crystal; space group; case; theory; result; measured
α-Hf; -; pressure: 4.5 GPa; PBE; "density of electronic states g(E) within roughly 0.2 eV on either side of the Fermi level 0.770 states/eV per atom; avg. Fermi velocity vF 3.698 10⁵ m/s"; -
WC-type MoP; -; uniaxial strain ∥ [0001]: +0.8%; PBEsol; "density of electronic states g(E) within roughly 0.2 eV on either side of the Fermi level 0.379 states/eV per atom; avg. Fermi velocity vF 6.368 10⁵ m/s; ħω_p (directional average) 5.579 eV; ωp (basal plane) 5.262 eV; ħω_p,c 6.165 eV; direction-averaged ρλ 11.01 10⁻¹⁶ Ω m²"; -
C1 N1 Nb2; P-6m2, hexagonal; -; PBE; density of electronic states g(E) within roughly 0.2 eV on either side of the Fermi level 0.417 states/eV per atom; -
Al1 B2; P6/mmm, hexagonal; -; vdW-DF-cx; "density of electronic states g(E) within roughly 0.2 eV on either side of the Fermi level 0.124 states/eV per atom; ħω_p (directional average) 8.990 eV; ωp (basal plane) 8.315 eV; ħω_p,c 10.21 eV; direction-averaged ρλ 9.080 10⁻¹⁶ Ω m²; ρλ figure of merit for basal-plane transport 10.93 10⁻¹⁶ Ω m²"; -
N2 Ti1 Zr1; P-6m2, hexagonal; -; WC; density of electronic states g(E) within roughly 0.2 eV on either side of the Fermi level 0.275 states/eV per atom; -
rock-salt ZrN; Fm-3m; -0.75% biaxial strain in the (001) plane; PBE; "density of electronic states g(E) within roughly 0.2 eV on either side of the Fermi level 0.333 states/eV per atom; avg. Fermi velocity vF 10.14 10⁵ m/s; ħω_p (directional average) 8.771 eV; ωp (basal plane) 8.800 eV; ħω_p,c 8.712 eV; direction-averaged ρλ 6.671 10⁻¹⁶ Ω m²"; ZrN (Fm-3m): plasma energy = 7.35 eV (film, 295 K, Drude-Lorentz fit to published optical spectra), plasma energy = 8.07 eV (film, 295 K, Drude-Lorentz fit to published optical spectra)
hexagonal close-packed Ag; -; -; WC; "density of electronic states g(E) within roughly 0.2 eV on either side of the Fermi level 0.272 states/eV per atom; avg. Fermi velocity vF 13.25 10⁵ m/s; ħω_p (directional average) 9.177 eV; ωp (basal plane) 9.191 eV; ħω_p,c 9.149 eV; direction-averaged ρλ 8.300 10⁻¹⁶ Ω m²"; Ag (Fm-3m): plasma energy = 9.2 eV (Drude plasma energy), plasma energy = 9.01 eV, plasma energy = 9.2 eV (Drude fit with constant interband permittivity)
B2 BePd; -; -; r²SCAN; "density of electronic states g(E) within roughly 0.2 eV on either side of the Fermi level 0.394 states/eV per atom; avg. Fermi velocity vF 6.298 10⁵ m/s; ħω_p (directional average) 7.297 eV; direction-averaged ρλ 7.785 10⁻¹⁶ Ω m²"; -
Rb; Im-3m, cubic; pressure: 3 GPa; PBE; "density of electronic states g(E) within roughly 0.2 eV on either side of the Fermi level 0.849 states/eV per atom; avg. Fermi velocity vF 6.502 10⁵ m/s; ħω_p (directional average) 4.271 eV; direction-averaged ρλ 18.50 10⁻¹⁶ Ω m²"; Rb (Im-3m) at ambient pressure: plasma energy = 3.65 eV (from optical plasma edge, core polarisation neglected)
body-centered cubic Na; -; -; PBEsol; "density of electronic states g(E) within roughly 0.2 eV on either side of the Fermi level 0.458 states/eV per atom; avg. Fermi velocity vF 10.70 10⁵ m/s; ħω_p (directional average) 6.037 eV; direction-averaged ρλ 13.94 10⁻¹⁶ Ω m²"; plasma energy = 5.71 eV (bcc, optical)
Ir1 Ru1 Si2; P4/mmm, tetragonal; -; AM05; "density of electronic states g(E) within roughly 0.2 eV on either side of the Fermi level 0.646 states/eV per atom; avg. Fermi velocity vF 3.559 10⁵ m/s"; -
body-centered tetragonal In; -; pressure: 1 GPa; PBEsol; "density of electronic states g(E) within roughly 0.2 eV on either side of the Fermi level 0.424 states/eV per atom; avg. Fermi velocity vF 15.62 10⁵ m/s; elastic stiffness c11 59.39 GPa; elastic stiffness c12 42.84 GPa; elastic stiffness c13 47.15 GPa; elastic stiffness c33 54.03 GPa"; "In (I4/mmm) at ambient pressure: C11 = 44.5 GPa (single crystal, 293 K), C12 = 40 GPa (single crystal), C33 = 44.4 GPa (single crystal, 293 K); In (tetragonal, In type, I4/mmm) at ambient pressure: C13 = 41 GPa"
D022 TiAl3; I4/mmm; -; PBEsol; "density of electronic states g(E) within roughly 0.2 eV on either side of the Fermi level 0.430 states/eV per atom; avg. Fermi velocity vF 4.643 10⁵ m/s; ħω_p (directional average) 4.257 eV; ωp (basal plane) 4.387 eV; ħω_p,c 3.984 eV; direction-averaged ρλ 14.32 10⁻¹⁶ Ω m²"; -
ScSe; Fm-3m; on the lattice of LaSe; LDA; "density of electronic states g(E) within roughly 0.2 eV on either side of the Fermi level 1.040 states/eV per atom; avg. Fermi velocity vF 4.199 10⁵ m/s; ħω_p (directional average) 4.449 eV; direction-averaged ρλ 11.51 10⁻¹⁶ Ω m²"; -
Pd; Fm-3m, cubic; -; PBE; "density of electronic states g(E) within roughly 0.2 eV on either side of the Fermi level 2.258 states/eV per atom; avg. Fermi velocity vF 2.777 10⁵ m/s; ħω_p (directional average) 7.033 eV; direction-averaged ρλ 4.355 10⁻¹⁶ Ω m²"; plasma energy = 6.5 eV (crystalline, Drude fit)
β-Sn; -; -; PBEsol; "density of electronic states g(E) within roughly 0.2 eV on either side of the Fermi level 0.471 states/eV per atom; avg. Fermi velocity vF 12.85 10⁵ m/s; ħω_p (directional average) 9.188 eV; ωp (basal plane) 9.430 eV; ħω_p,c 8.684 eV; direction-averaged ρλ 8.111 10⁻¹⁶ Ω m²"; -